Computed values

silver copper sulfide (AgCuS) [Cmcm] | HSE06 | calculated minimum direct band gap: 1.04 eV [experimental value: AgCuS (room-temperature orthorhombic (beta), Cmc21): band gap 0.9 eV (optical diffuse reflectance)]
NO2ScZn2 [R3m] | HSE06+D3 | calculated minimum direct band gap: 2.76 eV | mass density: 5.39 g/cm3 | E_compound − E_competing phases: 34 meV per atom
O3Sb2Sr3 [P63mc] | HSE06 | calculated minimum direct band gap: 2.34 eV
monazite-type BiPO4 [P21/c] | HSE06 | calculated minimum direct band gap: 5.44 eV
GeS2Sn [Cmc21] | HSE06 | calculated minimum direct band gap: 1.41 eV
NaLiSc2O4 [R-3m] | HSE06 | calculated minimum direct band gap: 6.52 eV
AlHKSb [P3m1] | r²SCAN+rVV10 | calculated minimum direct band gap: 2.36 eV
CaCeBi2O6 [P-1] | r2SCAN | calculated minimum direct band gap: 1.97 eV
strontium thioaluminate (SrAl2S4) [Cccm] | r2SCAN | calculated minimum direct band gap: 4.38 eV
AlMgO4Sc [P2/m] | PBE | calculated minimum direct band gap: 4.09 eV
F5Pb2Rb [I4/mcm] | HSE06 | calculated minimum direct band gap: 5.27 eV
BaIn2Te4 [Cccm] | HSE06 | calculated minimum direct band gap: 1.84 eV